Computed values

At the TM level, monoclinic PbNbP2O8 (space group No. 12) shows a heat of formation of -2.21 eV per atom.

According to DFT-LDA, monoclinic CdZn5SSe5 (space group No. 8) has an electron effective mass m* of 0.09 m_e.

According to r2SCAN meta-GGA, In4NPAs2 (space group R3m) (+2% uniaxial strain along [1-100]) has a DOS within ~0.2 eV of EF of 0.074 states/eV per atom, an energy relative to the unstrained structure of 1.951 meV per atom and a σ_uniaxial (tensile > 0) of 1.310 GPa.

According to PET-OMat-S (machine-learned potential), tetragonal Mn2PtGe (space group No. 123) has a lowest optical phonon frequency at Γ (imaginary shown as negative) of 121.4 cm-1.

At the DFT (PBEsol) level, w-BN (space group No. 186) (-1% (11-20) biaxial strain) shows a lowest optical phonon frequency at Γ (imaginary shown as negative) of 468.4 cm-1, a κl,avg (300 K) of 782.5 W/(m·K), a basal-plane (⊥ c) lattice thermal conductivity at T = 300 K of 799.9 W/(m·K), a lattice thermal conductivity parallel to c (300 K) of 747.7 W/(m·K) and an isotropic average of the lattice thermal conductivity tensor at 300 K in the absence of isotopic disorder of 1435 W/(m·K). Experimentally, unstrained BN (cubic, F-43m) has a thermal conductivity of 740 W/(m K) (296 K). Experimentally, unstrained BN (h-BN, P63/mmc) has a thermal conductivity of 390 W/(m K) (in the basal plane, 298 K). Experimentally, unstrained BN (hexagonal (α-BN), P63/mmc) has a thermal conductivity of 2.9 W/(m K) (along c).

According to r2SCAN meta-GGA, hexagonal Ti2TaCu6 (space group No. 191) has a lattice constant a of 7.316 Å, a c-axis length of 2.556 Å, a density of 9.221 g/cm^3 and an average nearest-neighbour interatomic distance of 2.463 Å.

According to PET-OMat-S (machine-learned potential), orthorhombic MgZrCo (space group No. 63) (P = 6 GPa) has a V/N of 17.3 Å³ per atom.

At the HSE06 hybrid DFT level, hexagonal BaPd2Al3 (space group No. 191) (lattice parameters set to BaCu2Al3 values) shows a calculated band gap of 0.00 eV.

At the MACE-MPA-0 (machine-learned potential) level, Ta2Nb2CN3 (space group Amm2) shows a lowest optical phonon frequency at Γ (imaginary shown as negative) of 112.7 cm-1.

At the DFT (PBEsol) level, trigonal Cs3NaW2O8 (space group No. 164) shows an electron effective mass m* of 0.52 m_e.

At the DFT (PBEsol) level, tetragonal CrPt5 (space group No. 123) shows a V/N of 14.4 Å³ per atom.

At the DFT-LDA level, orthorhombic Ta3NbNi2 (space group No. 42) shows a calculated band gap of 0.00 eV.

At the HSE06 hybrid DFT level, rhombohedral Co2NiGe2 (space group No. 160) (P = 12 GPa) shows a lowest optical phonon frequency at Γ (imaginary shown as negative) of 143.0 cm-1.

At the r2SCAN meta-GGA level, trigonal Ga3Al3N4As2 (space group No. 156) shows a heat of formation of -0.50 eV per atom.

At the N12 level, orthorhombic Ba4SbCl5 (space group No. 71) shows a calculated band gap of 1.33 eV.

According to B1WC, tetragonal CdP2 (space group No. 98) has a calculated band gap of 1.46 eV. When CdP2 (P43212) is measured, the band gap is 2.06 eV (single crystal, 300 K).